| formula | space group | functional | atomic volume [Å3/atom] | observed |
|---|---|---|---|---|
| TiO(SeO4) | P212121 | r2SCAN+rVV10 | 14 | - |
| Zn14As2S17 | Cm | DFT-r2SCAN | 21 | - |
| LuAgCdSe3 | P3m1 | DFT-PBEsol | 23 | - |
| BaZn2SnBi | P4/nmm | r2SCAN+rVV10 | 27 | - |
| CaZn2P2 | P-3m1 | r2SCAN+rVV10 | 19 | volume 19.31 Å³/atom (diffraction) |
| scandium(III) bromide | P63/mmc | HSE06+D3 | 33 | - |
| TlSeH | P21/m | DFT-r2SCAN | 24 | - |
| SrCaCu4Ga2 | R-3m | r2SCAN+rVV10 | 20 | - |
| RbIrPbH6 | P3m1 | DFT-r2SCAN | 14 | - |
| Zr2MoPd | Fm-3m | DFT-r2SCAN | 18 | - |
| K2NiF4-type caesium tetrachlorocadmate | I4/mmm | r2SCAN+rVV10 | 33 | volume 33.36 Å³/atom (diffraction) |
| Cs2TlBeI5 | I4/mcm | r2SCAN+rVV10 | 42 | - |